{"compound": "FeAs2", "space_group": "Pnnm", "system": "at 5 GPa", "method": "PBEsol", "lowest optical phonon frequency at Γ (imaginary shown as negative) [cm⁻¹]": 131.4, "κl,avg (300 K) [W/mK]": 45.57, "average lattice thermal conductivity of the isotopically pure crystal at room temperature [W/mK]": 45.86}
{"compound": "rock-salt niobium(IV) carbide", "method": "PBEsol", "GH [GPa]": 206.2, "polycrystalline Young's modulus (Hill) [GPa]": 509.5, "elastic constant C11 [GPa]": 680.7, "elastic constant C12 [GPa]": 141.4, "elastic constant C44 [GPa]": 172.1, "maximum phonon frequency at Γ (simulation cell) [cm⁻¹]": 593.2, "experiment": "shear modulus 200 GPa (cubic, 293 K), Young's modulus 429 GPa (polycrystal, 300 K, nanoindentation), C11 620 GPa (rock salt, single crystal), C12 200 GPa (rock salt, single crystal), C44 150 GPa (rock salt, single crystal)"}
{"compound": "rock-salt scandium monosulphide", "system": "+1% biaxial strain in the (111) plane", "method": "RPBE", "mean atomic volume [A^3/atom]": 18, "experiment": "unstrained ScS (Fm-3m): volume 17.23 Å³/atom (diffraction)"}
{"compound": "ZrVC2", "space_group": "P4/mmm", "method": "PBEsol", "orientation-averaged ρλ product [10⁻¹⁶ Ω m²]": 10.45, "bulk resistivity × MFP, basal plane [10⁻¹⁶ Ω m²]": 12.53, "out-of-plane (c-axis) ρλ product [10⁻¹⁶ Ω m²]": 7.847, "VRH Poisson's ratio": 0.215, "longitudinal acoustic velocity (polycrystalline average) [km s⁻¹]": 8.873, "vt (polycrystal) [km s⁻¹]": 5.345}